* Ga<sub>3</sub>P<sub>2</sub>As [P6<sub>3</sub>mc]: DFT-PBEsol calculated widest gap near the Fermi level 0.909 eV, calculated gap between filled and empty levels 0.909 eV
* InAl<sub>7</sub>PAs<sub>7</sub> [Cm], Vac<sub>As</sub><sup>×</sup> defect (site 4 of 5), 32 atoms/cell: hybrid DFT (HSE06) calculated widest gap near the Fermi level 0.474 eV, calculated gap between filled and empty levels 0.000 eV
* Y<sub>2</sub>V<sub>2</sub>O<sub>7</sub> [C2/m], Cl<sub>O</sub> defect (site 3 of 3), 1/21 substitution: r²SCAN0 (remark: doubtful) calculated widest gap near the Fermi level 2.188 eV
* Cd<sub>5</sub>HgS<sub>3</sub>Se<sub>3</sub> [P3m1], Zn<sub>Hg</sub> defect, 1/4 substitution: hybrid DFT (HSE06) calculated widest gap near the Fermi level 1.277 eV, calculated gap between filled and empty levels 1.277 eV
* layered perovskite distrontium titanate, Cd<sub>Ti</sub> defect, 1/5 substitution: DD-r²SCANH calculated widest gap near the Fermi level 2.608 eV, calculated gap between filled and empty levels 1.105 eV, net spin moment of the cell 2 μB, largest spin moment on one atom 0.351 μB; vs experiment: undoped Sr2TiO4 (Ruddlesden-Popper n=1 layered perovskite, tetragonal, I4/mmm): band gap 3.33 eV (powder, UV-Vis diffuse reflectance)
* CaSc2O4 [I41/amd], P substituting for O, 1 in 16: DFT-PBEsol calculated widest gap near the Fermi level 1.625 eV, calculated gap between filled and empty levels 0.000 eV
* dimagnesium silicate [P-3m1], In<sub>Si</sub> defect, 1/6 substitution: DD-r²SCANH calculated widest gap near the Fermi level 5.368 eV, calculated gap between filled and empty levels 2.308 eV, net spin moment of the cell 1 μB, largest spin moment on one atom 0.304 μB; vs experiment: undoped Mg2SiO4 (forsterite, olivine, Pnma): band gap 8.8 eV (approximate)
* barium aluminum tantalate [Fm-3m], W<sub>Ta</sub> defect, 1/4 substitution: hybrid DFT (HSE06) calculated widest gap near the Fermi level 2.850 eV, calculated gap between filled and empty levels 1.361 eV, net spin moment of the cell 1 μB, largest spin moment on one atom 0.751 μB
* Rb<sub>2</sub>MgZnF<sub>6</sub> [P4/mmm]: evGW@r²SCAN calculated widest gap near the Fermi level 11.01 eV, calculated gap between filled and empty levels 11.01 eV
* tungsten(VI) oxytetrachloride [I4], Ta<sub>W</sub> defect, 1/5 substitution: hybrid DFT (HSE06) calculated widest gap near the Fermi level 2.568 eV, calculated gap between filled and empty levels 0.256 eV, net spin moment of the cell 1 μB, largest spin moment on one atom 0.194 μB
* Sr<sub>4</sub>GeS<sub>5</sub> [I4], Vac<sub>S</sub><sup>×</sup> defect (5-fold site), 40 atoms/cell: mBEEF (remark: doubtful) calculated widest gap near the Fermi level 1.477 eV
* Na<sub>4</sub>NiTeO<sub>6</sub> [P-1], Vac<sub>Ni</sub><sup>×</sup> defect, 48 atoms/cell: r²SCANh calculated widest gap near the Fermi level 1.099 eV, calculated gap between filled and empty levels 0.800 eV, net spin moment of the cell 4 μB, largest spin moment on one atom 1.672 μB
* CaBi<sub>2</sub>O<sub>4</sub> [C2/m]: SCAN0 calculated widest gap near the Fermi level 3.705 eV, calculated gap between filled and empty levels 3.705 eV
* zirconium triselenide [P2<sub>1</sub>/m], Pt<sub>Zr</sub> defect, x_Pt = 12.5%: r²SCAN+rVV10 calculated widest gap near the Fermi level 0.547 eV, calculated gap between filled and empty levels 0.547 eV; vs experiment: undoped ZrSe3 (ZrSe3 type, P21/m): optical gap 1.25 eV
* SiBi<sub>4</sub>Se<sub>7</sub> [P-3m1], Te<sub>Bi</sub> defect (site 1 of 2), 1/12 substitution: mTASK calculated widest gap near the Fermi level 0.896 eV, calculated gap between filled and empty levels 0.000 eV
* Ba<sub>3</sub>Ti<sub>2</sub>S<sub>7</sub> [I4/mmm], Cl<sub>S</sub> defect (site 3 of 3), 1/14 substitution: r²SCAN+SOC calculated widest gap near the Fermi level 0.248 eV, calculated gap between filled and empty levels 0.000 eV